DFT results

Compound, Space group, Case, Theory, Result, lab value
wurtzite GaSb, -, -, PBEsol, lowest Γ-point phonon frequency excluding acoustic modes (imaginary reported as negative) 36.83 cm⁻¹; average lattice thermal conductivity at 300 K 24.30 W/(m·K); 300 K lattice thermal conductivity (LTC) transverse to the c axis 24.63 W/(m·K); mean κ_lat of the monoisotopic crystal at T = 300 K 24.83 W/(m·K), "GaSb (F-43m): thermal conductivity 40 W/(m K) (300 K); GaSb (cubic, F-43m): thermal conductivity 0.33 W/(cm K) (300 K)"
SnMgBr6, R-3, under biaxial strain of +1.5% in the (0001) plane, HISS+SOC, atomic volume 29.1 Å³ per atom, -